Simulation summary

Tl4UO2(CO3)3 [C2/c] | r2SCAN meta-GGA | ratio of bulk to shear moduli (K/G): 3.10 | compressional wave velocity: 2.41 km s⁻¹ | shear-wave speed cs: 1.14 km s⁻¹ | average speed of sound: 1.29 km s⁻¹ | Debye temperature TD: 150 K | minimum lattice contribution to the thermal conductivity: 0.40 W/(m K)
CsS3 [P-1] | r2SCAN+rVV10 | ratio of bulk to shear moduli (K/G): 1.84 | compressional wave velocity: 2.94 km s⁻¹ | shear-wave speed cs: 1.65 km s⁻¹ | average speed of sound: 1.84 km s⁻¹ | Debye temperature TD: 176 K | minimum lattice contribution to the thermal conductivity: 0.36 W/(m K)
BaMg2InGe [I4mm] | r2SCAN meta-GGA (remark: metallic, and in good metals electrons carry most of the heat) | ratio of bulk to shear moduli (K/G): 1.29 | compressional wave velocity: 4.35 km s⁻¹ | shear-wave speed cs: 2.69 km s⁻¹ | average speed of sound: 2.96 km s⁻¹ | Debye temperature TD: 293 K | minimum lattice contribution to the thermal conductivity: 0.60 W/(m K)
Y2Cu2Bi [P4/mbm] | r2SCAN meta-GGA (remark: metallic, and in good metals electrons carry most of the heat) | ratio of bulk to shear moduli (K/G): 1.92 | compressional wave velocity: 4.06 km s⁻¹ | shear-wave speed cs: 2.25 km s⁻¹ | average speed of sound: 2.50 km s⁻¹ | Debye temperature TD: 266 K | minimum lattice contribution to the thermal conductivity: 0.61 W/(m K)
CoSi [C2/m] | r2SCAN meta-GGA (remark: metallic, and in good metals electrons carry most of the heat) | ratio of bulk to shear moduli (K/G): 1.92 | compressional wave velocity: 7.59 km s⁻¹ | shear-wave speed cs: 4.21 km s⁻¹ | average speed of sound: 4.69 km s⁻¹ | Debye temperature TD: 636 K | minimum lattice contribution to the thermal conductivity: 1.8 W/(m K) [lab value: CoSi (P213): Debye temperature 625 K (single crystal, from elastic constants, from measured low-temperature elastic constants)]
ThP2S6 [P42/m] | r2SCAN+rVV10 | ratio of bulk to shear moduli (K/G): 2.05 | compressional wave velocity: 3.38 km s⁻¹ | shear-wave speed cs: 1.84 km s⁻¹ | average speed of sound: 2.05 km s⁻¹ | Debye temperature TD: 206 K | minimum lattice contribution to the thermal conductivity: 0.45 W/(m K)
Y2HfO5 [Cmcm] | r2SCAN meta-GGA | ratio of bulk to shear moduli (K/G): 2.98 | compressional wave velocity: 6.16 km s⁻¹ | shear-wave speed cs: 2.97 km s⁻¹ | average speed of sound: 3.34 km s⁻¹ | Debye temperature TD: 398 K | minimum lattice contribution to the thermal conductivity: 1.1 W/(m K)
Ru2O5 [C2/m] | r2SCAN meta-GGA | ratio of bulk to shear moduli (K/G): 2.19 | compressional wave velocity: 6.13 km s⁻¹ | shear-wave speed cs: 3.27 km s⁻¹ | average speed of sound: 3.65 km s⁻¹ | Debye temperature TD: 469 K | minimum lattice contribution to the thermal conductivity: 1.3 W/(m K)